C15 ZrCr<sub>2</sub> by r2SCAN+D4 -> Cr spin magnetic moment m<sub>s</sub> 2.46 Bohr magnetons
Cr<sub>2</sub>GeC MAX phase by PBE0 -> Cr spin magnetic moment m<sub>s</sub> 2.37 Bohr magnetons
uvarovite (Ca<sub>3</sub>Cr<sub>2</sub>Si<sub>3</sub>O<sub>12</sub>) by optB86b-vdW -> Cr spin magnetic moment m<sub>s</sub> 2.39 Bohr magnetons
rhombohedral CrF<sub>3</sub> (space group R-3c) by hybrid DFT (HSE06) -> Cr spin magnetic moment m<sub>s</sub> 2.42 Bohr magnetons [lab value: ordered moment = 3 μB (for Cr, 4.2 K)]
marcasite-type CrSb<sub>2</sub> by rVV10 -> Cr spin magnetic moment m<sub>s</sub> 2.54 Bohr magnetons [lab value: ordered moment = 1.94 μB (marcasite/loellingite type, for Cr, 4 K, neutron diffraction)]
rhombohedral CrBr<sub>3</sub> (space group R-3) by revPBE (remark: it relaxed far from the starting structure) -> Cr spin magnetic moment m<sub>s</sub> 2.85 Bohr magnetons [lab value: ordered moment = 2.83 μB (rhombohedral BiI3 type, for Cr, polarized neutron diffraction)]
Cr2AlC MAX phase (space group P63/mmc) by BLYP -> Cr spin magnetic moment m<sub>s</sub> 0.68 Bohr magnetons, C spin magnetic moment m<sub>s</sub> 0.03 Bohr magnetons
AlB2-type CrB2 (space group P6/mmm) by revTPSS -> Cr spin magnetic moment m<sub>s</sub> 1.30 Bohr magnetons [lab value: ordered moment = 0.5 μB (hexagonal C32 (AlB2-type), single crystal, for Cr, neutron scattering)]
spinel ZnCr<sub>2</sub>O<sub>4</sub> by PBE0 -> Cr spin magnetic moment m<sub>s</sub> 2.45 Bohr magnetons
delafossite PdCrO<sub>2</sub> by B3LYP -> Cr spin magnetic moment m<sub>s</sub> 2.43 Bohr magnetons [lab value: ordered moment = 2.2 μB (delafossite, single crystal, for Cr, 2 K, single-crystal neutron diffraction)]
spinel CdCr<sub>2</sub>Se<sub>4</sub> (space group Fd-3m) by LAK -> Cr spin magnetic moment m<sub>s</sub> 3.00 Bohr magnetons
cubic Cr<sub>23</sub>C<sub>6</sub> (space group Fm-3m) by vdW-DF3-opt2 -> Cr spin magnetic moment m<sub>s</sub> 0.00 Bohr magnetons
Cr5Ge3 (space group I4/mcm) by r2SCAN+rVV10 -> Cr spin magnetic moment m<sub>s</sub> 2.97 Bohr magnetons
orthorhombic Cr<sub>7</sub>C<sub>3</sub> by rev-vdW-DF2 -> Cr spin magnetic moment m<sub>s</sub> 0.00 Bohr magnetons
CaTi2O4-type MgCr<sub>2</sub>O<sub>4</sub> by BLYP -> Cr spin magnetic moment m<sub>s</sub> 2.30 Bohr magnetons [lab value: MgCr2O4 (phase not stated): ordered moment = 2.63 μB (for Cr, 4.2 K)]
monoclinic K<sub>3</sub>Cr<sub>2</sub>P<sub>3</sub>S<sub>12</sub> (space group P2<sub>1</sub>/c) by PBE+U (remark: it relaxed far from the starting structure) -> Cr spin magnetic moment m<sub>s</sub> 2.91 Bohr magnetons
monoclinic CrP<sub>4</sub> (space group C2/c) by MS2 -> Cr spin magnetic moment m<sub>s</sub> 1.36 Bohr magnetons
hcp CrH by revPBE+D3 -> Cr spin magnetic moment m<sub>s</sub> 0.00 Bohr magnetons
monoclinic CrF<sub>2</sub> (space group P2<sub>1</sub>/c) by rVV10 -> Cr spin magnetic moment m<sub>s</sub> 2.99 Bohr magnetons [lab value: ordered moment = 3.96 μB (distorted rutile, for Cr)]
spinel CdCr<sub>2</sub>S<sub>4</sub> (space group Fd-3m) by r2SCANh -> Cr spin magnetic moment m<sub>s</sub> 2.85 Bohr magnetons [lab value: ordered moment = 3 μB (normal cubic spinel, single crystal, for Cr, 2 K, SQUID magnetometry)]
orthorhombic CrAs by r2SCAN+D4 -> Cr spin magnetic moment m<sub>s</sub> 2.79 Bohr magnetons, As spin magnetic moment m<sub>s</sub> 0.00 Bohr magnetons [lab value: ordered moment = 1.7 μB (MnP type, for Cr)]
Cr3C2 (space group Pnma) by PBE0 -> Cr spin magnetic moment m<sub>s</sub> 2.35 Bohr magnetons, C spin magnetic moment m<sub>s</sub> 0.21 Bohr magnetons
spinel CdCr2O4 (space group Fd-3m) by r2SCAN+D4 -> Cr spin magnetic moment m<sub>s</sub> 2.43 Bohr magnetons
monoclinic NaCrSi<sub>2</sub>O<sub>6</sub> (space group C2/c) by DFT-PBE -> Cr spin magnetic moment m<sub>s</sub> 2.35 Bohr magnetons [lab value: ordered moment = 2.3 μB (for Cr)]